GaB2As3 [Imm2], +1% biaxial strain in the (001) plane; revPBE; CBM effective mass 0.29 m0
SiCO4 [#20], uniaxial strain ∥ [001]: -3.6%, transverse dimensions constant; DFT-PBEsol; CBM effective mass 0.57 m0
In2GeSnO7 [#8]; DFT (LDA); CBM effective mass 0.22 m0
InGa5N6 [#157], -1% isotropic strain within the (10-10) plane; DFT-PBEsol; CBM effective mass 0.15 m0
Sc3InN4 [#12], +0.75% uniaxial deformation along [001]; DFT-PBE; CBM effective mass 0.41 m0
WO3 [P4/nmm], +3% shear strain between [001] and [110]; WC (remark: doubtful); CBM effective mass 0.24 m0 [expt.: unstrained WO3 (P21/c): electron mass 0.9 m_e (298 K, approximate value)]
GeSi6C7 [#160], uniaxial strain ∥ [11-20]: +1%, transverse dimensions constant; DFT-PBE; CBM effective mass 0.42 m0
β-TaNO, uniaxial strain ∥ [100]: +1.5%, transverse dimensions constant; DFT-PBE; CBM effective mass 0.92 m0
double perovskite Ca2TiSiO6, +3% isotropic strain within the (001) plane; r2SCAN+D3(BJ); CBM effective mass 1.17 m0
Zn3InGaO6 [R3m], +1.2% uniaxial strain along [1-100]; DFT-PBEsol; CBM effective mass 0.18 m0 [expt.: unstrained Zn3InGaO6 (R-3m): electron mass 0.2 m_e (Seebeck coefficient against carrier density)]
MgSc2PbO6 [Imm2]; DFT-PBE; CBM effective mass 0.41 m0
CaZrO3 [#99]; DFT (r2SCAN); CBM effective mass 0.68 m0
GeSi5N8 [I-4], +1% biaxial strain in the (110) plane; GFN1-xTB (tight binding); CBM effective mass 1.00 m0
Zn5Se4Te [I-4m2], +3% shear strain between [110] and [001]; DFT-PBEsol; CBM effective mass 0.09 m0
Na2ZnSe2 [#72], fixed Na2ZnS2 cell; DFT (LDA); CBM effective mass 0.17 m0
Ga4ScAlN6 [#8], -1.2% uniaxial deformation along [001]; DFT-PBE; CBM effective mass 0.21 m0